First-principles data

L21 Ni2ZrSn; r2SCAN+rVV10; P-wave velocity 5.21 km/s; transverse speed of sound 2.51 km/s; Debye temperature TD 336 K [measured: Debye temperature 318 K (Heusler)]
galena (PbS) [Fm-3m], after r2SCAN+rVV10 structural relaxation; HSE06 with spin-orbit coupling; calculated bandgap energy 0.3 eV [measured: band gap 0.41 eV (direct)]
layered LiCoO2 [R-3m]; vdW-DF-cx, Reuss's bound, as under hydrostatic pressure; bulk modulus B0 151 GPa [measured: bulk modulus 141 GPa (layered rhombohedral (O3), powder, 300 K, high-pressure synchrotron XRD)]
ZB InAs; BEEF-vdW; calculated bandgap energy 0.0 eV [measured: band gap 0.35 eV (zincblende, 300 K)]
TiCl4 [P21/c]; RPBE (remark: it relaxed far from the starting structure); unit cell dimension a 11.711 angstrom; length of lattice vector b 7.522 angstrom; length of lattice vector c 11.747 angstrom; β 103.45 degrees
orthorhombic perovskite NaMnF3; PBEsol; μ_spin(Mn) 4.09 μ_B
Heusler Ni2HfGa; RPBE; V/N 14 Å³/atom [measured: volume 13.81 Å³/atom (diffraction)]
Be3Al2Si6O18 [P6/mcc]; r2SCAN0; second-order elastic constant C33 305 GPa; second-order elastic constant C44 69.0 GPa; second-order elastic constant C66 94.5 GPa [measured: C33 277.6 GPa (beryl, single crystal, 298 K), C44 66.1 GPa (hexagonal, single crystal, 298 K), C66 97.25 GPa (beryl)]
Rh2Si [Pnma]; HSEsol; V/N 13 Å³/atom
inverse spinel MgIn2S4 [Imma], structure from r2SCAN relaxation; B3LYP; calculated bandgap energy 2.2 eV
BaYb2CuO5 [Pnma]; PBE; μ_spin(Yb) 0.70 μ_B; μ_spin(Cu) 0.29 μ_B
orthorhombic BeSiN2 [Pna21]; vdW-DF2; G (polycrystalline average) 178 GPa; effective isotropic Young modulus Y 415 GPa; ν (polycrystalline) 0.166; second-order elastic constant C11 477 GPa; second-order elastic constant C12 101 GPa; second-order elastic constant C13 60.2 GPa